DFT results

formula & symmetry & system & method & remark & result & observed \\
\hline
Th$_2$SbO$_2$I & P4mm & - & PBEsol & without LO-TO splitting & highest zone-center phonon 397 cm⁻¹ & - \\
ordered W$_{0.5}$Mo$_{0.5}$O$_3$ & Amm2 & - & CHGNet 0.3.0 (machine-learned potential) & - & volume 15 Å³ per atom & - \\
HfTa$_3$C$_4$ (hafnium tantalum carbide) & Pm-3m & - & r2SCAN & - & volume 11 Å³ per atom & - \\
RuCoNiSi$_6$ (ruthenium cobalt nickel silicide) & P3m1 & - & SCAN & - & computed band gap 0.0 eV & - \\
Tb$_5$Fe$_2$Si (terbium iron silicide) & I4/mcm & - & PBE & - & volume 23 Å³ per atom & - \\
Sn3C2Ge & I-4m2 & - & PBE & - & bulk modulus 83 GPa & - \\
CrVTe$_4$ (chromium vanadium telluride) & P2/m & [010], [001] shear strain component = +5.4% & rev-vdW-DF2 & - & density of states within about 0.2 eV of the Fermi level 0.722 states/eV per atom; spin polarisation near the Fermi level 66.95 %; largest spin moment on one atom 2.671 μB; energy relative to the unstrained cell 5.609 meV/atom; shear stress 1.264 GPa & - \\
Ti$_4$CN$_3$ & Pmmm & under 3 GPa pressure & GFN1-xTB (tight binding) & - & volume 9 Å³ per atom & - \\
ordered Hf$_{0.5}$Zr$_{0.5}$O$_2$ & Pc & - & SevenNet-0 (machine-learned potential) & - & formation energy -3.5 eV per atom & - \\
In$_3$GaAl$_2$N$_6$ (indium gallium aluminum nitride) & P3m1 & -3% strain along the [0001] axis, no transverse cell relaxation & HSE06@PBE & - & computed band gap 1.4 eV & - \\
In4PAs2Sb & R3m & -2.25% biaxial strain in the (0001) plane & PET-OMat-S (machine-learned potential) & - & energy relative to the unstrained cell 9.243 meV/atom; mean in-plane stress, positive in tension -2.230 GPa & - \\
PbTiN$_2$ (lead titanium nitride) & P4/nmm & (100) plane strained biaxially by -1.2% & r2SCAN & - & energy relative to the unstrained cell 2.603 meV/atom; mean in-plane stress, positive in tension -2.228 GPa & - \\
Zr$_3$MoN$_4$ (zirconium molybdenum nitride) & Cmmm & uniaxial [010] strain of +0.75% & PBEsol & - & longest distance from N to its first shell of neighbours 2.280 Å; mean transverse strain -0.117 % & - \\
ordered In$_{0.5}$Ga$_{0.5}$S & P-6m2 & - & PET-OMAD-S+D3(BJ) (machine-learned potential) & without LO-TO splitting & highest zone-center phonon 337 cm⁻¹ & - \\
GdFeB$_4$ (gadolinium iron boride) & Pbam & - & PBE+U & - & volume 10 Å³ per atom & - \\
WMo7N8 & P2/m & +3% uniaxial strain along [100] & PBE & - & density of states within about 0.4 eV of the Fermi level 0.424 states/eV per atom; energy relative to the unstrained cell 13.80 meV/atom; uniaxial stress, positive in tension 14.08 GPa & - \\
half-Heusler BiPdY & - & - & PBEsol & - & bulk modulus 88 GPa & - \\
MoTe$_2$ (molybdenum telluride) & - & 2D form, in-plane strain: +1.2%, biaxial & HSE06@PBE & - & computed band gap 1.6 eV & - \\
ordered Ge$_{0.25}$Si$_{0.75}$O$_2$ & Immm & - & HSE06@PBE & - & computed smallest direct gap 5.891 eV & - \\
intermetallic TiMo & Cmmm & under 4 GPa pressure & rVV10 & - & density of states at the Fermi level 1.166 states/eV per atom; mean Fermi velocity 4.488 10⁵ m/s & - \\
SiZrO$_4$ & P-4m2 & - & PBE & - & volume 11 Å³ per atom & SiZrO4 (I41/amd): volume = 10.95 Å³/atom (diffraction) \\
VTi$_4$CN$_4$ & Immm & (001) plane strained biaxially by -1.5% & PBEsol & - & volume 9 Å³ per atom & - \\
Hf$_4$Ti$_3$N$_7$ (hafnium titanium nitride) & R-3m & uniaxial [0001] strain of +3% & MACE-MPA-0 (machine-learned potential) & - & volume 11 Å³ per atom & - \\
PtPdHf$_2$GeSi & Pmm2 & - & PET-OMat-S (machine-learned potential) & - & formation energy -0.9 eV per atom & - \\
Pt$_2$Ge (platinum germanide) & P6$_3$/mmc & under 10 GPa pressure & PBEsol & - & volume 15 Å³ per atom & - \\
intermetallic PrFeNi$_4$ & P-6m2 & - & PBEsol & - & magnetic moment 0.7 μB per atom & PrFeNi4 (P6/mmm): saturation moment per atom = 0.875 μB \\
alpha-HfNBr & - & under 2 GPa pressure & PBE+D3(BJ) & without LO-TO splitting & highest zone-center phonon 692 cm⁻¹ & - \\
intermetallic Hf$_2$CrGa$_3$ & Pbcm & - & PBE & - & magnetic moment 0.0 μB per atom & - \\
layered NbLiO$_2$ & - & (11-20) plane strained biaxially by +0.5% & PBEsol & - & volume 9 Å³ per atom & unstrained NbLiO2 (P63/mmc): volume = 9.66 Å³/atom (diffraction) \\
ordered SrHf$_{0.5}$Ti$_{0.5}$O$_3$ & Fm-3m & - & SevenNet-0 (machine-learned potential) & - & volume 13 Å³ per atom & - \\
Sb$_2$Te$_2$Se & - & 2D form & HSE06 & - & computed band gap 1.3 eV & - \\
AlTa$_3$C$_2$ MAX phase & - & (0001) plane strained biaxially by +3.6% & RPBE & - & volume 14 Å³ per atom & unstrained AlTa3C2 (P63/mmc): volume = 13.32 Å³/atom (293 K, diffraction) \\